First-principles data

With GW (G0W0@LDA), we obtain for wurtzite lithium chloride a calculated band gap of 8.77 eV. As measured, LiCl (Fm-3m) has a band gap of 9.4 eV. With PW91, we obtain for orthorhombic lead zirconium oxide (PbZrO3) [Pnma, #62] ([010] axis strained uniaxially by +3%) a calculated band gap of 2.72 eV. Calculations on orthorhombic Br4 Tl1 Y1 [Cmmm, #65] ([001] axis strained uniaxially by +0.75%) with HSE06@PBE yield a calculated band gap of 3.97 eV. With LAK, we obtain for a sheet of Mo1 Se1 Te1 a calculated band gap of 1.42 eV. Calculations on MgCdSeTe [Pmm2] (on the lattice of MgZnSeTe) with HSE06 yield a calculated band gap of 2.37 eV. Calculations on monoclinic Al4 Cu1 Ru1 [P21/m, #11] ([001] axis strained uniaxially by -1.5%) with r2SCAN yield a calculated band gap of 0.00 eV. With HSE06@PBE, we obtain for cubic potassium tantalum oxide a calculated band gap of 3.89 eV. Measurements on it find a band gap of 3.6 eV (n-type). Calculations on a sheet of C1 I1 Y1 (ε_biax = -1.2% in plane) with rSCAN yield a calculated band gap of 0.00 eV. With r2SCAN+D3(BJ), we obtain for orthorhombic Mo3 Nb1 S8 [Pmm2, #25] (+1.5% shear deformation between [100] and [001]) a calculated band gap of 0.00 eV. With HSE06, we obtain for orthorhombic Mg1 O2 Zn1 [Pmn21, #31] a calculated band gap of 3.57 eV. Experiment gives Mg1 O2 Zn1 (alloy, P63mc) a band gap of 4.5 eV (film). Calculations on wurtzite-derived zinc silicon nitride ((010) in-plane biaxial strain of +2.4%, no out-of-plane cell relaxation) with PBEsol yield a calculated band gap of 3.04 eV. Calculations on tetragonal strontium zirconium oxide (SrZrO3) [P4mm, #99] with GW (G0W0@PBE) yield a calculated band gap of 5.10 eV. With PBE, we obtain for cubic Ca1 Hf1 O6 Sn1 Sr1 [F-43m, #216] a calculated band gap of 3.94 eV. With SCAN, we obtain for orthorhombic Ge1 Hf2 O8 Sn1 [Cmmm, #65] ((001) biaxial strain, ε = -0.5%) a calculated band gap of 2.57 eV. With PBE, we obtain for hexagonal gallium(III) nitride (GaN) [P63/mmc, #194] a calculated band gap of 1.08 eV. Experiment gives GaN (phase not stated) a band gap of 3.4 eV (direct, approximate). With GLLB-SC, we obtain for HfZr3O8 [P-4m2] (+2.4% uniaxial strain along [110]) a calculated band gap of 6.99 eV.